According to vdW-DF-cx, C15 HfV$_{2}$ (space group Fd$\bar{3}$m, no. 227) has a formation energy from the elements of 0.03 eV/atom.
At the RPA level, CuAl2O4 (space group Fd-3m) (on the r2SCAN structure) shows a formation energy from the elements of -2.59 eV/atom. In experiments on it, the formation enthalpy is -1824 kJ/mol (powder, DSC of the reaction with CO).
At the r²SCAN0 level, CdI2-type ferrous iodide shows a formation energy from the elements of -0.84 eV/atom. In experiments on it, the formation enthalpy is -113 kJ/mol (298 K).
At the HSE06 level, L12 FePd3 (space group Pm-3m) shows a formation energy from the elements of -0.32 eV/atom. Experimentally, it has a formation enthalpy of -63.99 kJ/mol (high-temperature direct synthesis calorimetry).
According to PBE0, tetragonal lead manganese oxide Pb$_{2}$MnO$_{4}$ (space group P$\bar{4}$2$_{1}$c, no. 114) has a formation energy from the elements of -1.36 eV/atom.
According to r²SCAN+D4, Ti2AlN (space group P63/mmc) has a formation energy from the elements of -1.33 eV/atom.
According to r²SCAN, corrected for spin-orbit coupling, monoclinic Li$_{2}$MoO$_{3}$(TeO$_{3}$) (space group P2$_{1}$/c, no. 14) has a formation energy from the elements of -1.93 eV/atom.
According to RPBE, trigonal magnesium bromide (space group P$\bar{3}$m1, no. 164) has a formation energy from the elements of -1.48 eV/atom. In experiments on MgBr2 (P-3m1), the formation enthalpy is -524.3 kJ/mol, or -1.811 eV/atom (hexagonal, 298 K).
According to revPBE, Ag3CuS2 (space group I41/amd) has a formation energy from the elements of -0.04 eV/atom.
At the optB88-vdW level, D019 lanthanum trialuminide shows a formation energy from the elements of -0.49 eV/atom. When it is measured, the formation enthalpy is -176 kJ/mol, or -0.456 eV/atom (powder, direct calorimetry).
According to LAK, In2BP3O12 (space group P63/m) has a formation energy from the elements of -2.37 eV/atom.
According to MS2, tetragonal thallium indium diselenide (space group I4/mcm, no. 140) has a formation energy from the elements of -0.50 eV/atom.
According to B3LYP, Pd2HfIn (space group Fm-3m) has a formation energy from the elements of -0.76 eV/atom.
At the vdW-DF-cx level, α-cadmium phosphide shows a formation energy from the elements of -0.02 eV/atom. Experiment gives it a formation enthalpy of -27.4 kcal/mol (298 K).
According to revPBE+D3, sulvanite Cu$_{3}$VS$_{4}$ (space group P$\bar{4}$3m, no. 215) has a formation energy from the elements of -0.47 eV/atom.
At the PBE level, D022 niobium trialuminide shows a formation energy from the elements of -0.42 eV/atom.